DFT results

Calculations on VMo₂NbO₈ in Cmm2 with DFT (PBE) yield a volume of 11.1 Å³ per atom.
With DFT (PBE), we obtain for ordered PtCoGa₁.₅Al₁.₅ in Pm a volume of 15.1 Å³ per atom.
With DFT (PBE), we obtain for HfTaN₂ in P6̄m2 a volume of 11.2 Å³ per atom.
Calculations on HfZrO4 in I41/a with MACE-MPA-0 (machine-learned potential) yield a volume of 11.5 Å³ per atom.
With r2SCAN meta-GGA, we obtain for ordered Hf₀.₂₅Zr₀.₇₅C in Pm3̄m a volume of 12.9 Å³ per atom.
With GFN1-xTB (tight binding), we obtain for In4PAs3 in Amm2 a volume of 27.7 Å³ per atom.
With MACE-MPA-0 (machine-learned potential), we obtain for MoCoB in P6̄2m a volume of 10.2 Å³ per atom. Experimentally, MoCoB (Pnma) has a volume of 10.26 Å³/atom (diffraction).
Calculations on Na2SnBi5 in I4/mmm with DFT (PBEsol) yield a volume of 28.6 Å³ per atom.
With DFT-LDA, we obtain for SiSn in Pmma a volume of 26.0 Å³ per atom.
With DFT (PBE), we obtain for LaSeBr in Pnma a volume of 28.1 Å³ per atom.
With DFT-LDA, we obtain for ordered In₀.₅Al₀.₅As₀.₇₅Sb₀.₂₅ in Amm2 (remark: doubtful) a volume of 26.3 Å³ per atom.
With PET-MAD-S 1.6+D3(BJ) (machine-learned potential), we obtain for ordered Al₀.₅Ga₀.₅BN₂ in Amm2 a volume of 8.1 Å³ per atom.
With DFT (PBE), we obtain for CuPd₂PAs in Pmm2 a volume of 18.2 Å³ per atom.
With PBE+D3(BJ), we obtain for SnPb₃O₄ in I4mm a volume of 19.6 Å³ per atom.
Calculations on ordered Sn₀.₁₂₅Si₀.₂₅Ge₀.₆₂₅ in P4̄2m with GFN1-xTB (tight binding) yield a volume of 24.4 Å³ per atom.
With PET-OMat-S (machine-learned potential), we obtain for β-NaFeO2-type magnesium silicon nitride a volume of 10.9 Å³ per atom.
Calculations on Cd₂MnS₃ in Imm2 with DFT (PBEsol) yield a volume of 23.3 Å³ per atom.
With MACE-MPA-0 (machine-learned potential), we obtain for TaNbCr4 in P63mc a volume of 14.0 Å³ per atom.
Calculations on VWO₅ in Pmma with DFT (PBE) yield a volume of 11.9 Å³ per atom.
With PET-OMat-S (machine-learned potential), we obtain for ordered Ge₀.₅Sn₁.₅SiN₄ in Pm a volume of 14.1 Å³ per atom.
With r2SCAN meta-GGA, we obtain for ordered Hf₀.₅Zr₀.₅GeO₄ in I4̄ a volume of 10.4 Å³ per atom.
With SevenNet-l3i5 (machine-learned potential), we obtain for BaCr2As2 in I4/mmm (remark: not the ground state) a volume of 22.3 Å³ per atom.
Calculations on calcium zirconate in Imma with SevenNet-l3i5 (machine-learned potential) yield a volume of 13.5 Å³ per atom. Experimentally, CaZrO3 (Pm-3m) has a volume of 12.99 Å³/atom (diffraction).
Calculations on thorite (thorium silicate) with DFT (PBEsol) yield a volume of 13.4 Å³ per atom. As measured, it has a volume of 13.43 Å³/atom (diffraction).
Calculations on GeHfCl6 in R-3m with rev-vdW-DF2 yield a volume of 34.6 Å³ per atom.
Calculations on ZnCd3TeSe3 in R3m with DFT (PBEsol) yield a volume of 27.7 Å³ per atom.
Calculations on Fe₃PtPdNi in Amm2 with DFT (PBEsol) yield a volume of 12.5 Å³ per atom.
Calculations on AuGa in Pnma with PET-MAD-S 1.6 (machine-learned potential) yield a volume of 17.8 Å³ per atom. Experimentally, it has a volume of 17.14 Å³/atom (diffraction).
With SevenNet-0 (machine-learned potential), we obtain for MgSnGeSiN₄ in P1 a volume of 13.0 Å³ per atom.
Calculations on CoCuSi₄ in R3̄m with MACE-MPA-0 (machine-learned potential) yield a volume of 13.8 Å³ per atom.
Calculations on InAlPSb in P3m1 with DFT (PBEsol) yield a volume of 27.2 Å³ per atom.
With PET-OMAD-S (machine-learned potential), we obtain for TaNb4VN6 in Amm2 a volume of 10.1 Å³ per atom.